Simulation summary

orthorhombic In3PAs2 (Imm2) by LDA → VRH shear modulus G 29.78 GPa, isotropic Young's modulus in the Voigt–Reuss–Hill (VRH) scheme 77.16 GPa, VRH Poisson's ratio 0.296, calculated Vickers hardness (empirical relation) 4.496 GPa, longitudinal wave velocity of the polycrystalline aggregate 4.342 km/s, transverse elastic wave velocity in the polycrystal 2.338 km/s
trigonal GaIn3N4 (P3m1), ε_biax = +3.6% in the (10-10) plane by PBE → V/N 15.7 Å³ per atom
Y2Ni2BiSb (R3m) by PET-OMat-S (machine-learned potential) → elastic modulus C44 60.45 GPa
SnPS3 (P21/c) by PET-OMat-S (machine-learned potential) → V/N 24.2 Å³ per atom; vs experiment: volume 22.66 Å³/atom (diffraction)